Calculated properties

According to DFT-HSE06, the Zn(Ir) defect in Mo₃Ir in Pm-3n (1 in 8) has a density of states within about 0.4 eV of the Fermi level of 0.824 states/eV per atom.
At the HISS level, the (100) surface of CsCo3O6 in C2/m (9.4 Å film) (remark: doubtful: this k-mesh is coarse for a metal) shows an electron affinity of 4.51 eV.
At the DFT-PBEsol level, Zr₆NiGe₂ in P-62m shows a volume of 19.1 Å³ per atom.
According to DFT-PBEsol, Ba₂Mg₆Sn₃ in P-62m has a lowest optical phonon at the zone centre (negative if imaginary) of 69.27 cm⁻¹.
According to DFT-PBEsol, P substituting for Sb (site 4 of 5) in Al6AsSb5 in Cm (1 in 30) has a substitution energy of -0.70 eV.
According to DFT-HSE06, the (311) PtAg₃ surface in Pm-3m (3.6 Å film) (remark: doubtful: it includes the strain energy of another functional's geometry) has a surface energy of 1.15 J/m².
According to PBEsol+D3, Ca₄H₃F₅ in P-43m has a longitudinal speed of sound in a polycrystal of 6.604 km/s, a transverse speed of sound in a polycrystal of 3.731 km/s and an elastic Debye temperature of 525.3 K.
According to DFT-r2SCAN, the Ni(Si) defect in CdSiP₂ in I-42d (1 in 8) has a computed widest gap near the Fermi level of 0.994 eV and a computed gap between filled and empty levels of 0.000 eV. Experimentally, undoped CdSiP2 (chalcopyrite, I-42d) has a band gap of 2.15 eV.
According to DFT-PBEsol, Zr₃Ti₃SiAs₂ in P-62m has a bulk modulus of 150 GPa.
According to PET-MAD-S 1.6 (machine-learned potential), Rb2AlGaSe3S in P1 has a formation energy of -1.28 eV per atom.
According to DFT-HSE06, the Pt(Nb) defect in double perovskite Sr₂AlNbO₆ (1 in 4) (remark: doubtful: it includes the strain energy of another functional's geometry) has a substitution energy of 10.34 eV.
According to SCAN+rVV10, the (10-10) InSbTe₂ surface in R-3m (7.7 Å film) (remark: doubtful: it includes the strain energy of another functional's geometry) has a surface energy of 0.39 J/m².
According to DFT-r2SCAN, HgSnAs₂ in I-42d has a computed gap between filled and empty levels of 0.000 eV.
According to optB88-vdW, ordered Hf₀.₅Zr₀.₅Sb₀.₅As₀.₅ in P-3m1 has a density of states within about 0.4 eV of the Fermi level of 0.323 states/eV per atom.
According to DFT-r2SCAN, CuAl7 in Fm-3m has a lattice constant a of 7.877 Å.
According to HSE03, the (0001) Fe₃As surface in P6₃/mmc (4.2 Å film) has a work function of 4.38 eV.
According to BEEF-vdW, the (101) Hf₄CuGa surface in P4/mcc (8.1 Å film) has a work function of 3.86 eV.
According to AM05, the Pd(Ag) defect in chalcopyrite AgAlSe₂ in I-42d (1 in 10) has a net spin moment of the cell of 0.999 μB and a largest spin moment on one atom of 0.495 μB.
At the PET-OMAD-S (machine-learned potential) level, the neutral V(La) defect (site 1 of 2) in LaPtAs in P6₃/mmc (36-atom cell, from the pure elements) shows a formation energy of 4.57 eV.
According to DFT-r2SCAN, the Pb(Bi) defect in MoBiF₆ in R-3 (1 in 4) has a substitution energy of -0.46 eV.
According to DD-RSH-CAM, the neutral V(Ba) defect (6-fold site) in Ba₄BiI₅ in Immm (30-atom cell) has a computed gap between filled and empty levels of 1.292 eV, a net spin moment of the cell of 2 μB and a largest spin moment on one atom of 0.598 μB.
According to DFT-PBEsol, the (11-20) MoN₂ surface in P-6m2 (11.5 Å film) has a surface energy of 3.33 J/m².
According to r²SCAN+rVV10, a sheet of AgSeO3 in P21/m (1 layer) has a formation energy of -0.42 eV per atom.
According to r²SCAN+SOC, the (001) surface of AuAlS2 in C2/c (11.7 Å film) has a computed smallest direct gap of 2.072 eV.
According to TASK, ordered In₀.₅Al₀.₅P₀.₂₅Sb₀.₅As₀.₂₅ in Cmm2 has a hole mass (harmonic mean over directions) of 0.199 m_e.
According to DFT-HSE06, the (100) In₅GaSb₆ surface in C2 (13.7 Å film) has a computed band gap of 1.01 eV.
According to DFT-PBEsol, a neutral S-on-Bi antisite in Ta3Bi2S6 in P63/mcm (44-atom cell, from the pure elements) has a formation energy of 0.72 eV.
According to DFT-HSE06, AlGa3PAs2Sb in P1 has a hole mass (harmonic mean over directions) of 0.185 m_e and an energy of mixing from Ga4PAs2Sb and Al4PAs2Sb in the I-4 structure of 2.330 meV/atom.
At the r²SCAN+rVV10 level, Rh substituting for Mo in wolframite-type NiMoO4 in P2/c (1 in 8) (remark: not the ground state) shows a substitution energy of 6.62 eV.
At the DFT-r2SCAN level, the (11-20) TiNbCAs surface in P-6m2 (4.9 Å film) (remark: doubtful: it includes the strain energy of another functional's geometry) shows a surface energy of 2.23 J/m².
According to DFT-r2SCAN, Mg₅Rh₆Cu in C2/m has a lattice constant a of 7.507 Å, a lattice constant b of 12.99 Å and a lattice constant c of 4.328 Å.
At the DFT (LDA) level, the (110) Mg₄ScRh₅ surface in P4/mmm (4.4 Å film) shows a work function of 3.61 eV.